{"compound": "CuLuTe2", "space_group": "No. 166", "method": "HSE06 hybrid DFT", "electron effective mass [m_e]": 0.27}
{"compound": "gold (Au)", "system": "biaxially strained by +1.5% in the (111) plane", "method": "r2SCAN meta-GGA", "lattice constant a [Å]": 4.138, "density [g/cm³]": 18.49, "mean distance to the nearest neighbour [Å]": 2.889, "shortest distance from Au to its first shell of neighbours [Å]": 2.889, "longest distance from Au to its first shell of neighbours [Å]": 2.961, "strain normal to the (111) plane [%]": -2.242, "observed": "unstrained Au (face-centered cubic, Fm-3m): a = 4.07 Å (293 K, printed as angstrom, possibly old kX scale); unstrained Au (fc cubic, Fm-3m): density 19.3 g/cm³ (293 K)"}
{"compound": "AuSeO3", "space_group": "No. 11", "method": "DFT (PBEsol)", "remark": "doubtful", "formation energy [eV/atom]": -0.28}
{"compound": "germanium tetrafluoride (GeF4)", "space_group": "No. 15", "method": "B3LYP", "calculated band gap [eV]": 8.21}
{"compound": "Rh", "space_group": "Fm-3m", "system": "-1.2% uniaxial strain along [111]", "method": "GFN1-xTB (tight binding)", "volume [Å³/atom]": 14.2, "observed": "unstrained Rh (Fm-3m): volume 13.75 Å³/atom (diffraction)"}
{"compound": "Fe3PtPdNi7", "space_group": "No. 47", "method": "EAM (force field)", "lowest optical phonon at the zone centre (negative if imaginary) [cm⁻¹]": 84.01}
{"compound": "scheelite-type BaWO4", "space_group": "I41/a", "method": "HSE06@PBE", "calculated smallest direct gap [eV]": 6.545}
{"compound": "C4N5S3", "space_group": "P-1", "system": "at 4 GPa", "method": "r²SCAN+D3(BJ)", "density of states within about 0.4 eV of the Fermi level [states/eV per atom]": 0.146}
{"compound": "Na2MnSnSe4", "space_group": "I-4", "system": "-2.4% uniaxial strain along [001]", "method": "DFT (PBEsol)", "largest spin moment on one atom [μB]": 4.106, "energy relative to the unstrained cell [meV/atom]": 0.201, "uniaxial stress, positive in tension [GPa]": -0.085}
{"compound": "Sn3V3C4Ge2", "space_group": "No. 25", "system": "at the lattice parameters of Sn3Si3C4Ge2", "method": "r2SCAN meta-GGA", "density of states within about 0.4 eV of the Fermi level [states/eV per atom]": 0.600}
{"compound": "Na5H4F", "space_group": "R-3m", "method": "HSE06+BSE", "binding energy of the lowest direct exciton [eV]": 0.981, "energy of the lowest bright exciton [eV]": 4.722, "refractive index at 589 nm with excitons": 1.913}
{"compound": "CaCo2Si2", "space_group": "No. 139", "method": "LAK", "remark": "doubtful: it includes the strain energy of another functional's geometry", "formation energy [eV/atom]": -0.36}
{"compound": "Y2PbSi", "space_group": "Amm2", "method": "HSE06 hybrid DFT", "density of states within about 0.2 eV of the Fermi level [states/eV per atom]": 0.391, "mean Fermi velocity [10⁵ m/s]": 6.150}
{"compound": "Sn5ZnSe3Te3", "space_group": "No. 156", "method": "r2SCAN meta-GGA", "formation energy [eV/atom]": -0.18}
{"compound": "Mn2Pd4InP", "space_group": "No. 166", "method": "PBEsol+DMFT", "largest lasting moment of a d shell in the paramagnet [μB]": 3.977, "largest instantaneous moment of a d shell [μB]": 4.058}
{"compound": "SnGe", "space_group": "F-43m", "method": "rSCAN", "volume [Å³/atom]": 28.7}
{"compound": "HfRu4Zn2Ge", "space_group": "P4/mmm", "method": "DFT (PBEsol)", "lowest optical phonon at the zone centre (negative if imaginary) [cm⁻¹]": 89.68}
{"compound": "Sn5Se7", "space_group": "No. 164", "method": "r2SCAN meta-GGA", "density of states within about 0.4 eV of the Fermi level [states/eV per atom]": 0.413}
{"compound": "C13H6F3I2N", "space_group": "P212121", "system": "at 6 GPa", "method": "r²SCAN+D3(BJ)", "remark": "doubtful: the cell isn't fully relaxed", "hole mass (harmonic mean over directions) [m_e]": 1.179}
{"compound": "Ta3VMn4Co8", "space_group": "No. 221", "method": "optB86b-vdW", "density of states within about 0.4 eV of the Fermi level [states/eV per atom]": 0.851, "spin polarisation near the Fermi level [%]": 13.01, "largest spin moment on one atom [μB]": 3.179}
{"compound": "Ca3PdGa3Ge2", "space_group": "No. 189", "system": "biaxially strained by +2% in the (0001) plane", "method": "r2SCAN meta-GGA", "density of states within about 0.2 eV of the Fermi level [states/eV per atom]": 0.290, "energy relative to the unstrained cell [meV/atom]": 5.601, "mean in-plane stress, positive in tension [GPa]": 2.329}
{"compound": "HgGa2SSe3", "space_group": "No. 1", "method": "DFT (PBEsol)", "formation energy [eV/atom]": -0.52}
{"compound": "TiTaRe3", "space_group": "No. 42", "system": "biaxially strained by -2.4% in the (001) plane", "method": "mBEEF", "density of states within about 0.2 eV of the Fermi level [states/eV per atom]": 0.594}
{"compound": "MoRu2Zn", "space_group": "No. 225", "method": "AM05", "lowest optical phonon at the zone centre (negative if imaginary) [cm⁻¹]": 145.8}
{"compound": "Sb2AsS2", "space_group": "No. 12", "system": "biaxially strained by +4.5% in the (100) plane", "method": "r²SCAN+D3(BJ)", "energy relative to the unstrained cell [meV/atom]": 22.88, "mean in-plane stress, positive in tension [GPa]": 3.163}
{"compound": "Mg2HgZnSeTe3", "space_group": "Amm2", "method": "MN12-SX", "calculated band gap [eV]": 1.49}
{"compound": "Ti4CoZn3", "space_group": "No. 123", "method": "r2SCAN meta-GGA", "calculated band gap [eV]": 0.00}
{"compound": "AlB3N3P", "space_group": "Amm2", "method": "r2SCAN meta-GGA", "refractive index at 193 nm": 2.392, "extinction coefficient at 193 nm": 1.474}
{"compound": "In2Ga3P4As", "space_group": "No. 8", "system": "under 6 GPa", "method": "r2SCAN meta-GGA", "remark": "doubtful", "electron effective mass [m_e]": 0.33}
{"compound": "BaSrCdP2", "space_group": "No. 36", "method": "DFT-LDA", "volume [Å³/atom]": 27.0}
{"compound": "tellurite (tellurium dioxide)", "system": "biaxially strained by -4.5% in the (001) plane", "method": "r²SCAN+D3(BJ)", "remark": "doubtful: two programs disagree under rev-vdW-DF2", "energy relative to the unstrained cell [meV/atom]": 18.37}
{"compound": "NbZrSTe3", "space_group": "P3m1", "method": "optPBE-vdW", "volume [Å³/atom]": 27.7}